First-principles data

| Crystal | Symmetry | Method | Formation energy [eV per atom] | measured |
|---|---|---|---|---|
| cubic HgCaCs2Br6 | Fm-3m, cubic | r²SCAN+rVV10 | -1.7 | - |
| orthorhombic CrNa2Se2 | Immm, orthorhombic | r²SCAN+rVV10 | -1.0 | - |
| tetragonal W4Na2O13 | I-4m2, tetragonal | r²SCAN+rVV10 | -2.3 | W4Na2O13 (P-1): formation enthalpy -4157.6 kJ/mol, or -2.2679 eV/atom (298 K) |
| hexagonal InGd2 | P63/mmc, hexagonal | PBE | -0.4 | - |
| Heusler Rh2CuSn | Fm-3m | r2SCAN | -0.4 | - |
| hexagonal Ca4OI6 | P63mc, hexagonal | r²SCAN+rVV10 | -2.1 | - |
| tetragonal AlWTi2 | I4/mmm, tetragonal | r2SCAN | -0.3 | - |
| rhombohedral FeBi2Te4 | R-3m, rhombohedral | r²SCAN+rVV10 | -0.1 | - |
| baddeleyite-type LuOF | - | r²SCAN+D4 | -4.2 | - |
| α-PbCsI3 | - | rev-vdW-DF2 | -1.0 | PbCsI3 (Pnma): formation enthalpy -538.9 kJ/mol, or -1.117 eV/atom (solution calorimetry in DMSO) |
| triclinic Al3AgS5 | P1, triclinic | r²SCAN+rVV10 | -1.1 | - |
| trigonal CrAgRb2Cl6 | P-3m1, trigonal | r²SCAN+rVV10 | -1.7 | - |